Calculated properties

Q: What does an independent-particle absorption spectrum (r2SCAN+rVV10, shifted to HSE06's gap) give for As12 Re1 Sn2 Tc5 [Cmc2_1] (gap: HSE06, wavelength: 2000, thickness: 500)?
A: The calculated absorption onset offset E_onset − Eg is 0.22 eV, the refractive index at a wavelength of 2000 nm is 4.84 and the 2000 nm birefringence is 0.021.

Task: estimate the an independent-particle absorption spectrum (r2SCAN, shifted to HSE06's gap) result for chalcopyrite CdGeP2 [I-42d] (gap: HSE06, wavelength: 589, thickness: 500).
Answer: calculated absorption onset offset E_onset − Eg 0.20 eV, refractive index at a wavelength of 589 nm 3.77 and 589 nm birefringence 0.031
Measurements on it find a refractive index of 3.15 (chalcopyrite, at 10600 nm) and a size of the birefringence of 0.0551 (at 850 nm, optically positive, prism).

Task: estimate the an independent-particle absorption spectrum (r2SCAN, shifted to G0W0's gap) result for Ba3 Lu1 O9 Sb2 [Immm] (gap: G0W0, wavelength: 285, thickness: 500).
Answer: calculated absorption onset offset E_onset − Eg 0.14 eV, refractive index at a wavelength of 285 nm 2.26 and 285 nm birefringence 0.748

Q: What does an independent-particle absorption spectrum (r2SCAN, shifted to HSE06's gap) give for B3AsSe3S3 [Pa-3] (gap: HSE06, wavelength: 589, thickness: 500)?
A: The calculated absorption onset offset E_onset − Eg is 0.26 eV, the refractive index at a wavelength of 589 nm is 2.27 and the 589 nm birefringence is 0.000.

Task: estimate the an independent-particle absorption spectrum (r2SCAN, shifted to HSE06's gap) result for Cs3 O4 P1 [Imm2] (gap: HSE06, wavelength: 589, thickness: 500).
Answer: calculated absorption onset offset E_onset − Eg 0.88 eV, polarization-dependent absorption edge shift 0.22 eV, α(589 nm) 0.00 per μm, theoretical maximum solar cell efficiency for a film 500 nm thick 0.0 %, refractive index at a wavelength of 589 nm 1.67 and 589 nm birefringence 0.016

Q: What does an independent-particle absorption spectrum (r2SCAN, shifted to HSE06's gap) give for Ge1 S2 [Pnma] (gap: HSE06, wavelength: 589, thickness: 500)?
A: The calculated absorption onset offset E_onset − Eg is 0.40 eV, the refractive index at a wavelength of 589 nm is 2.43 and the 589 nm birefringence is 0.037.
In experiments on Ge1 S2 (amorphous), the refractive index is 2.2 (at 589 nm).

Task: estimate the an independent-particle absorption spectrum (r2SCAN+rVV10, shifted to G0W0's gap) result for I2 P1 Sb1 Zn4 [I-4] (gap: G0W0, wavelength: 1550, thickness: 500).
Answer: calculated absorption onset offset E_onset − Eg 0.05 eV, refractive index at a wavelength of 1550 nm 2.60 and 1550 nm birefringence 0.024

Task: estimate the an independent-particle absorption spectrum (r2SCAN, shifted to HSE06's gap) result for Os3 Ru1 Si4 [R3] (gap: HSE06, wavelength: 589, thickness: 500).
Answer: calculated absorption onset offset E_onset − Eg 0.08 eV, polarization-dependent absorption edge shift 0.00 eV, α(589 nm) 20.91 per μm and theoretical maximum solar cell efficiency for a film 500 nm thick 29.0 %

Task: estimate the r2SCAN meta-GGA result for Lu1 Sc1 Se3 [R-3] (gap: own, wavelength: 589, thickness: 500).
Answer: calculated absorption onset offset E_onset − Eg 0.20 eV, calculated Kane energy parameter of the lowest vertical band-to-band transition 1.21 eV, polarization-dependent absorption edge shift 0.22 eV, α(589 nm) 23.91 per μm, theoretical maximum solar cell efficiency for a film 500 nm thick 25.7 % and refractive index at a wavelength of 589 nm 3.80

Task: estimate the an independent-particle absorption spectrum (r2SCAN+rVV10, shifted to HSE06's gap) result for Na1 O8 Pa3 [C2/m] (gap: HSE06, wavelength: 589, thickness: 500).
Answer: calculated absorption onset offset E_onset − Eg 0.14 eV, polarization-dependent absorption edge shift 0.09 eV, α(589 nm) 0.00 per μm, theoretical maximum solar cell efficiency for a film 500 nm thick 0.0 %, refractive index at a wavelength of 589 nm 2.24 and 589 nm birefringence 0.079

Q: What does an independent-particle absorption spectrum (r2SCAN, shifted to HSE06's gap) give for F5 Hf1 Na1 [Cmcm] (gap: HSE06, wavelength: 589, thickness: 500)?
A: The calculated absorption onset offset E_onset − Eg is 0.05 eV, the refractive index at a wavelength of 589 nm is 1.45 and the 589 nm birefringence is 0.014.

Q: What does an independent-particle absorption spectrum (r2SCAN+rVV10, shifted to HSE06's gap) give for Cl6 Mg1 Ra2 [Fm-3m] (gap: HSE06, wavelength: 589, thickness: 500)?
A: The calculated absorption onset offset E_onset − Eg is 0.46 eV, the polarization-dependent absorption edge shift is 0.00 eV, the α(589 nm) is 0.00 per μm, the theoretical maximum solar cell efficiency for a film 500 nm thick is 0.0 %, the refractive index at a wavelength of 589 nm is 1.83 and the 589 nm birefringence is 0.000.

Q: What does an independent-particle absorption spectrum (r2SCAN, shifted to G0W0's gap) give for LiTaMoO6 [P31c] (gap: G0W0, wavelength: 285, thickness: 500)?
A: The calculated absorption onset offset E_onset − Eg is 0.05 eV, the refractive index at a wavelength of 285 nm is 3.28 and the 285 nm birefringence is 0.209.

Task: estimate the an independent-particle absorption spectrum (r2SCAN+D4, shifted to HSE06's gap) result for NbOBr2 [C2] (gap: HSE06, wavelength: 435, thickness: 500).
Answer: calculated absorption onset offset E_onset − Eg 0.31 eV, α(435 nm) 1.07 per μm and theoretical maximum solar cell efficiency for a film 500 nm thick 12.0 %

Task: estimate the an independent-particle absorption spectrum (r2SCAN, shifted to G0W0's gap) result for rutile (TiO2).
Answer: calculated absorption onset offset E_onset − Eg 0.51 eV

Q: What does an independent-particle absorption spectrum (r2SCAN, shifted to HSE06's gap) give for AcCl3 [P63/m] (gap: HSE06, wavelength: 589, thickness: 500)?
A: The calculated absorption onset offset E_onset − Eg is 0.49 eV, the polarization-dependent absorption edge shift is 0.19 eV, the α(589 nm) is 0.00 per μm, the theoretical maximum solar cell efficiency for a film 500 nm thick is 0.0 %, the refractive index at a wavelength of 589 nm is 1.84 and the 589 nm birefringence is 0.032.

Task: estimate the an independent-particle absorption spectrum (r2SCAN+rVV10, shifted to HSE06's gap) result for AgWO3(OH)·H2O [P2_1] (gap: HSE06, wavelength: 589, thickness: 500).
Answer: calculated absorption onset offset E_onset − Eg 0.49 eV, refractive index at a wavelength of 589 nm 2.14 and 589 nm birefringence 0.129

Q: What does an independent-particle absorption spectrum (r2SCAN+D4, shifted to HSE06's gap) give for Cu2 Hg1 I4 [I-4] (gap: HSE06, wavelength: 589, thickness: 500)?
A: The calculated absorption onset offset E_onset − Eg is 0.02 eV, the polarization-dependent absorption edge shift is 0.04 eV, the α(589 nm) is 5.49 per μm, the theoretical maximum solar cell efficiency for a film 500 nm thick is 27.4 %, the refractive index at a wavelength of 589 nm is 2.79 and the 589 nm birefringence is 0.057.
In experiments on Cu2 Hg1 I4 (I-42m), the refractive index is 2.168 (film, at 1064 nm).

Task: estimate the an independent-particle absorption spectrum (r2SCAN, shifted to G0W0's gap) result for Ba3 O9 Sb2 Y1 [Immm] (gap: G0W0, wavelength: 285, thickness: 500).
Answer: calculated absorption onset offset E_onset − Eg 0.24 eV, refractive index at a wavelength of 285 nm 2.37 and 285 nm birefringence 0.940

Task: estimate the an independent-particle absorption spectrum (r2SCAN, shifted to HSE06's gap) result for Mo3 S4 Se2 [Amm2] (gap: HSE06, wavelength: 589, thickness: 500).
Answer: calculated absorption onset offset E_onset − Eg 0.16 eV, refractive index at a wavelength of 589 nm 3.94 and 589 nm birefringence 1.682

Q: What does an independent-particle absorption spectrum (r2SCAN+rVV10, shifted to G0W0's gap) give for Br6 Cs2 In1 Sc1 [Fm-3m] (gap: G0W0, wavelength: 589, thickness: 500)?
A: The calculated absorption onset offset E_onset − Eg is 0.13 eV, the refractive index at a wavelength of 589 nm is 1.89 and the 589 nm birefringence is 0.000.

Q: What does an independent-particle absorption spectrum (r2SCAN, shifted to HSE06's gap) give for KCdF3 [P4/mbm] (gap: HSE06, wavelength: 589, thickness: 500)?
A: The calculated absorption onset offset E_onset − Eg is 1.50 eV, the polarization-dependent absorption edge shift is 0.12 eV, the α(589 nm) is 0.00 per μm, the theoretical maximum solar cell efficiency for a film 500 nm thick is 0.0 %, the refractive index at a wavelength of 589 nm is 1.49 and the 589 nm birefringence is 0.004.
Experiment gives KCdF3 (Pnma) a refractive index of 1.46 (at 589 nm).

Task: estimate the an independent-particle absorption spectrum (r2SCAN+rVV10, shifted to G0W0's gap) result for Ra1 Te4 Th1 [P2_1] (gap: G0W0, wavelength: 1064, thickness: 500).
Answer: calculated absorption onset offset E_onset − Eg 0.63 eV, polarization-dependent absorption edge shift 0.18 eV, α(1064 nm) 0.00 per μm, theoretical maximum solar cell efficiency for a film 500 nm thick 13.7 %, refractive index at a wavelength of 1064 nm 4.72 and 1064 nm birefringence 2.691

Q: What does an independent-particle absorption spectrum (r2SCAN+rVV10, shifted to HSE06's gap) give for Cl6 Li2 Se1 [P1] (gap: HSE06, wavelength: 589, thickness: 500)?
A: The calculated absorption onset offset E_onset − Eg is 0.15 eV, the polarization-dependent absorption edge shift is 0.10 eV, the α(589 nm) is 0.00 per μm, the theoretical maximum solar cell efficiency for a film 500 nm thick is 0.7 %, the refractive index at a wavelength of 589 nm is 2.28 and the 589 nm birefringence is 0.057.

Q: What does an independent-particle absorption spectrum (r2SCAN, shifted to HSE06's gap) give for Cl2 I4 Rb2 Te1 [I4/mmm] (gap: HSE06, wavelength: 589, thickness: 500)?
A: The calculated absorption onset offset E_onset − Eg is 0.39 eV, the refractive index at a wavelength of 589 nm is 2.72 and the 589 nm birefringence is 0.843.

Task: estimate the an independent-particle absorption spectrum (r2SCAN+rVV10, shifted to HSE06's gap) result for ZrSn2SeS5 [P3m1] (gap: HSE06, wavelength: 589, thickness: 500).
Answer: calculated absorption onset offset E_onset − Eg 0.85 eV, polarization-dependent absorption edge shift 0.36 eV, α(589 nm) 5.19 per μm, theoretical maximum solar cell efficiency for a film 500 nm thick 10.9 %, refractive index at a wavelength of 589 nm 3.42 and 589 nm birefringence 0.609

Task: estimate the r2SCAN meta-GGA result for Ca4 N2 S1 [Fd-3m] (gap: own, wavelength: 589, thickness: 500).
Answer: calculated absorption onset offset E_onset − Eg 0.94 eV, calculated Kane energy parameter of the lowest vertical band-to-band transition 0.00 eV, refractive index at a wavelength of 589 nm 2.36 and 589 nm birefringence 0.000

Task: estimate the an independent-particle absorption spectrum (r2SCAN+rVV10, shifted to HSE06's gap) result for Cl2 Nb1 O1 [C2] (gap: HSE06, wavelength: 420, thickness: 500).
Answer: calculated absorption onset offset E_onset − Eg 0.20 eV, refractive index at a wavelength of 420 nm 2.75 and 420 nm birefringence 1.264

Task: estimate the an independent-particle absorption spectrum (r2SCAN, shifted to HSE06's gap) result for HgAsS3 [P-1] (gap: HSE06, wavelength: 589, thickness: 500).
Answer: calculated absorption onset offset E_onset − Eg 0.48 eV, refractive index at a wavelength of 589 nm 3.12 and 589 nm birefringence 0.217

Task: estimate the an independent-particle absorption spectrum (r2SCAN, shifted to HSE06's gap) result for CaIn2P2 [P63/mmc] (gap: HSE06, wavelength: 589, thickness: 500).
Answer: calculated absorption onset offset E_onset − Eg 0.38 eV, polarization-dependent absorption edge shift 0.94 eV, α(589 nm) 2.84 per μm, theoretical maximum solar cell efficiency for a film 500 nm thick 22.1 %, refractive index at a wavelength of 589 nm 3.70 and 589 nm birefringence 0.318

Q: What does an independent-particle absorption spectrum (r2SCAN, shifted to HSE06's gap) give for Cu2 O2 Sr1 [I4_1/amd] (gap: HSE06, wavelength: 589, thickness: 500)?
A: The calculated absorption onset offset E_onset − Eg is 0.01 eV, the refractive index at a wavelength of 589 nm is 2.35 and the 589 nm birefringence is 0.078.

Task: estimate the an independent-particle absorption spectrum (r2SCAN, shifted to HSE06's gap) result for C3 Ge2 Si1 [Cmc2_1] (gap: HSE06, wavelength: 589, thickness: 500).
Answer: calculated absorption onset offset E_onset − Eg 1.40 eV, polarization-dependent absorption edge shift 0.35 eV, α(589 nm) 0.00 per μm, theoretical maximum solar cell efficiency for a film 500 nm thick 0.1 %, refractive index at a wavelength of 589 nm 2.71 and 589 nm birefringence 0.048